Calculated properties

DFT (PBEsol) gives 312 MAX phase Ti3C2Ge ((0001) biaxial strain, ε = -1.5%) an a of 3.018 Å, a c-axis lattice parameter of 17.87 Å, a mass per unit volume of 5.661 g/cc, a mean NN distance of 2.187 Å, a distance from carbon to the closest atom in its first coordination shell of 2.059 Å and a first-shell C bond distance (max.) of 2.159 Å. Experiment gives unstrained Ti3C2Ge (P63/mmc) a = 3.07, c = 17.76 Å and a density of 5.55 g/cm³ (theoretical density from lattice parameters).
DFT (PBEsol) gives AlN (Fm-3m) ([111] axis strained uniaxially by +1%) an a of 4.066 Å, a mass per unit volume of 4.049 g/cc, a mean NN distance of 2.033 Å, a distance from nitrogen to the closest atom in its first coordination shell of 2.033 Å, a first-shell N bond distance (max.) of 2.033 Å and a mean transverse strain ε_trans of -0.075 %. When unstrained AlN (Fm-3m) is measured, a = 4.045 Å (powder). When unstrained AlN (phase not stated) is measured, the density is 3.26 g/cm³ (298 K, hexagonal).
r2SCAN meta-GGA predicts that SnGe4SeTe4 (Cm) has an a of 7.791 Å, a b-axis length of 4.201 Å, a c-axis lattice parameter of 17.28 Å, a mass per unit volume of 5.897 g/cc, a mean NN distance of 2.770 Å and an angle β between the conventional lattice vectors a and c of 96.14 degrees.
DFT (PBEsol) gives CdHgS2 (P3m1) ((0001) biaxial strain, ε = +0.75%) an a of 4.181 Å, a c-axis lattice parameter of 6.703 Å, a mass per unit volume of 6.171 g/cc, a mean NN distance of 2.541 Å, a distance from mercury to the closest atom in its first coordination shell of 2.550 Å and a first-shell Hg bond distance (max.) of 2.560 Å.